Simulation summary

1. TlInAsI (Fmmm): PET-OMat-S (machine-learned potential) volume 33 Å³/atom
2. LaAl2TiO6 (P3m1): PBE volume 11 Å³/atom
3. chalcopyrite LiInTe2: PBE volume 34 Å³/atom
4. Cs2AgYCl6 (Fm-3m), +4.5% uniaxial strain along [001], other dimensions held: PBEsol mean distance to the nearest neighbour 2.851 Å, shortest distance from Cl to its first shell of neighbours 2.621 Å, longest distance from Cl to its first shell of neighbours 2.889 Å
5. ordered PtGe0.25Si0.75 (Pm), -3.6% biaxial strain in the (100) plane: r2SCAN+rVV10 density of states within about 0.2 eV of the Fermi level 0.266 states/eV per atom
6. W2MoS3Se3 (Cm), +1.5% biaxial strain in the (001) plane, other dimensions held: PBE+D3(BJ) energy relative to the unstrained cell 6.312 meV/atom, mean in-plane stress, positive in tension 3.736 GPa
7. Cd2ZnSe3 (P3m1): HSE06@PBE calculated smallest direct gap 1.488 eV; vs lab value: Cd2ZnSe3 (alloy, P63mc): band gap 1.99 eV (295 K, photoluminescence)
8. FeCoPdRh (Pmmm): vdW-DF-cx net magnetic moment 1.4 μB/atom
9. Cs2NaInF6 (Fm-3m): GW (G0W0@PBE) calculated smallest direct gap 8.750 eV
10. Ba3Ru2O7 (I4/mmm): PBEsol (remark: doubtful) density of states within about 0.4 eV of the Fermi level 0.575 states/eV per atom, largest spin moment on one atom 0.785 μB
11. BSb, ultrathin sheet: PBEsol electron affinity 4.2 eV
12. CoNi (P4/mmm), -0.75% biaxial strain in the (001) plane: LDA density of states within about 0.2 eV of the Fermi level 1.214 states/eV per atom, spin polarisation near the Fermi level -68.78 %, largest spin moment on one atom 1.590 μB; vs lab value: unstrained CoNi (Fm-3m): ordered moment 1.8 μB (for Co, neutron diffraction)
13. rhombohedral SbI3 (R-3), +3% biaxial strain in the (0001) plane, other dimensions held: PBE+D3(BJ) static dielectric constant 16; vs lab value: unstrained SbI3 (R-3): static permittivity 9.1 (at 375 MHz)
14. Ti2W3 (Fmmm), -1.5% biaxial strain in the (010) plane: EAM (force field) volume 16 Å³/atom
15. zincblende CdS, -1.5% biaxial strain in the (111) plane: PBE mean electron effective mass 0.12 m_e; vs lab value: unstrained CdS (P63mc): electron mass 0.2 m_e (0 K)
16. HfZr3O8 (P-4m2): WC calculated band gap 4.1 eV